Compound	Space group	Case	Functional	Remark	Top optical phonon [cm⁻¹]	experiment
CuAu-ordered In0.5Ga0.5Sb	P-4m2, tetragonal	-	LDA	without LO-TO splitting	205	-
CdTe	-	under uniaxial strain of +1% in the [001] direction	PBE	without LO-TO splitting	145	unstrained CdTe (F-43m): highest zone-centre phonon 141 cm⁻¹ (Raman scattering)
TaWC2	P4/mmm, tetragonal	ε_biax = +2.4% in the (001) plane	PBEsol	without LO-TO splitting	653	-
Sr2N	R-3m, rhombohedral	-	r²SCAN	without LO-TO splitting	369	-